Calculated properties

Calculations on Li2ZnGe3 in P3m1 with r2SCAN yield a mass density of 4.84 g/cm³, an energy relative to competing phases of 38 meV per atom, an E_coh per atom of 2.93 eV atom⁻¹ and a DOS at the Fermi level of 0.16 per eV per atom.
With PBEsol, we obtain for Zr2Fe3Ge in P63/mmc (remark: the magnetic order is undecided) a maximum local magnetic moment of 1.58 μB, a saturation magnetic polarisation Js of 0.54 T, an absolute DOS spin polarization at EF of 4 % and a lowest energy among non-FM spin configurations, referenced to FM of 3 meV per magnetic atom.
Calculations on SiO2 in Cm with G0W0@r2SCAN yield a computed direct–fundamental quasiparticle gap difference (G₀W₀, electron–hole interaction neglected) of 0.00 eV.
With r2SCAN, we obtain for Ta2Si(103) in I4/mcm a work function φ of 4.13 eV.
With r2SCAN+rVV10, we obtain for ZnGa2SnAs4 in I-42m a bulk elastic modulus of 70 GPa.
With r2SCAN, we obtain for KCdP in P4/nmm a total magnetic moment per atom of 0.00 μ_B/atom.
With HSE06+D3, we obtain for TlHgCl3 in Pnma a computed smallest valence-to-conduction band separation at the same k-point of 3.76 eV, a computed Eg (with SOC) of 3.72 eV, a mass density of 6.12 g/cm³ and an energy relative to competing phases of -15 meV per atom. Experimentally, it has a band gap of 2.74 eV (single crystal, 292 K, optical absorption edge).
With DD-r2SCANH with spin-orbit coupling, we obtain for Zn(N3)2 in C2 an Eg^dir − Eg (DD-r2SCANH) of 0.00 eV.